Calculated properties

Compound  Symmetry  Case  measured  Method  Remark  Result
zinc-blende BeS  F-43m  -1.5% uniaxial strain along [001]  unstrained BeS (F-43m): band gap = 5.5 eV  HSE06@PBE  -  computed VBM–CBM gap 3.9 eV
barium tin oxide BaSnO₂  P4mm, tetragonal  -  -  rev-vdW-DF2  -  average electron effective mass 0.46 mₑ
S₅Se₂Zn₇  R3m, rhombohedral  -  -  PET-OMat-S+D3(BJ) (machine-learned potential)  -  bulk modulus B_0 72 GPa
NbMoNi₆ intermetallic  P-6m2, hexagonal  -  -  r2SCAN+rVV10  -  density of states within about 0.2 eV of the Fermi energy 0.659 states/eV per atom
barium hafnium tin oxide Ba₃HfSn₂O₉  P4/mmm, tetragonal  -  -  LAK  -  computed lowest direct bandgap 2.934 eV
InAl2GaAs3Sb  P1  P1 order with 54% unlike pairs  -  r²SCAN  -  theoretical density 4.725 g/cc; mean nearest-neighbour distance 2.498 angstrom; cell parameter a 7.240 angstrom; unit cell dimension b 8.338 angstrom; c-axis lattice parameter 8.339 angstrom
Br₂HNaZn  Pmmm, orthorhombic  5 GPa  -  PBE  -  cell parameter a 3.445 angstrom; unit cell dimension b 3.647 angstrom; c-axis lattice parameter 7.287 angstrom; theoretical density 4.520 g/cc; mean nearest-neighbour distance 2.361 angstrom; ⟨d_NN⟩ (Br site, 2-fold coordination) 2.666 angstrom
Fe₄Pt₃Pd intermetallic  Cmmm, orthorhombic  (010) in-plane biaxial strain of +1%, no out-of-plane cell relaxation  -  PBE  -  magnetic moment per atom 1.7 μB/atom
Al₂BGa₂P₅  R3m, rhombohedral  uniaxial [11-20] strain of -4.5%  -  r²SCAN  -  average electron effective mass 0.24 mₑ
calcium magnesium antimonide CaMg₂Sb₂  P-3m1, trigonal  under uniaxial strain of +1% in the [11-20] direction, other dimensions fixed  -  PBE  -  static relative permittivity 18
silver copper nitride Ag₃Cu₃N₂  P-4m2, tetragonal  -  -  PBE  doubtful  ε_∞ (isotropic average) 9.849; orientationally averaged refractive index in the long-wavelength limit 3.138
barium manganese chromium oxide Ba₂MnCrO₆  P4/mmm, tetragonal  -  -  PBEsol  not the ground state  cell parameter a 3.895 angstrom; c-axis lattice parameter 7.834 angstrom; theoretical density 6.673 g/cc; mean nearest-neighbour distance 2.104 angstrom
AlC₂Ta₃ MAX phase  -  uniaxial [0001] strain of -1.5%  unstrained AlC2Ta3 (P63/mmc): a = 3.09, c = 19.135 Å (293 K, diffraction), density = 12.2 g/cm³ (theoretical density from lattice parameters)  r²SCAN  -  cell parameter a 3.101 angstrom; c-axis lattice parameter 18.92 angstrom; theoretical density 12.52 g/cc; mean nearest-neighbour distance 2.296 angstrom; minimum first-shell distance around Al 2.819 angstrom; longest Al bond length in the first coordination shell 3.101 angstrom
Ge₂SbTe₅V  P3m1, trigonal  -2.25% biaxial strain parallel to (0001)  -  rev-vdW-DF2  -  ε_⊥ (normal to the (0001) plane) 2.098 %
tin hafnium oxide SnHfO₄  Cmmm, orthorhombic  -  -  PBEsol  -  Hill-averaged shear modulus G_H 97.05 GPa; Hill-averaged Young's modulus 252.1 GPa; Voigt-Reuss-Hill Poisson ratio ν_VRH 0.299; isotropic aggregate V_P 6.452 km s⁻¹; polycrystalline transverse sound velocity 3.457 km s⁻¹
MgAu₆Zn intermetallic  P4/mmm, tetragonal  -  -  LAK  doubtful: it includes the strain energy of another functional's geometry  formation energy -0.2 eV per atom